Calculated properties

| crystal | symmetry | system | theory | result | experiment |
|---|---|---|---|---|---|
| 2H-CuAlO2 | - | +1.6% (10-10) biaxial strain | LDA | volume 9.8 A^3/atom | unstrained CuAlO2 (P63/mmc): volume = 9.99 Å³/atom (diffraction) |
| IrCu2Al | F-43m, #216 | - | HSE06 | D(E) averaged from about 0.2 eV below to about 0.2 eV above E_F 0.264 states/eV per atom; mean magnitude of the group velocity on the Fermi surface 9.646 10⁵ m/s | - |
| V2Ta3 | R-3m, #166 | - | GGA-PBEsol | volume 15.8 A^3/atom | - |
| LaCuC2 | Amm2, #38 | - | GGA-PBEsol | formation energy per atom -0.02 eV atom⁻¹ | - |
| K2AuCuSe2 | C2/m, #12 | - | r²SCAN+D4 | mean clamped-ion dielectric constant 4.778; long-wavelength refractive index n_∞ averaged over polarisation directions 2.186 | - |
| Cu2CdPbS2Se2 | Fmm2, #42 | - | GGA-PBEsol | formation energy per atom -0.30 eV atom⁻¹ | - |
| Cs2Li2SSe | P4mm, #99 | - | GGA-PBEsol | minimum optical phonon frequency ω_min at the Γ point (imaginary modes negative) 57.46 1/cm; orientation-averaged phonon thermal conductivity at 300 K 1.339 W/(m K); lattice thermal conductivity κ_L along c at 300 K 0.759 W/(m K); mean κ_lat of the monoisotopic crystal at T = 300 K 1.345 W/(m K); mean clamped-ion dielectric constant 4.495; long-wavelength refractive index n_∞ averaged over polarisation directions 2.120 | - |
| Ag2CoAl3 | P4/mmm | - | HSE06 | D(E) averaged from about 0.2 eV below to about 0.2 eV above E_F 0.127 states/eV per atom; spin polarization around the Fermi energy 3.33 %; max. atomic spin moment m_s 1.286 μ_B | - |